First-principles data

| crystal | space group | case | measured | theory | volume [Å³/atom] |
|---|---|---|---|---|---|
| monoclinic Fe3CoPt4 | C2/m | +1% [001] uniaxial strain | - | PET-OMat-S (machine-learned potential) | 13.9 |
| monoclinic MnZn2Te3 | Cm | +1.6% [100] uniaxial strain | - | PET-OMat-S (machine-learned potential) | 30.4 |
| hexagonal Na6CS | P-6m2 | - | - | PBEsol | 21.1 |
| anatase (titanium dioxide) | - | - | volume = 11.17 Å³/atom (diffraction) | PET-OMAD-S (machine-learned potential) | 11.3 |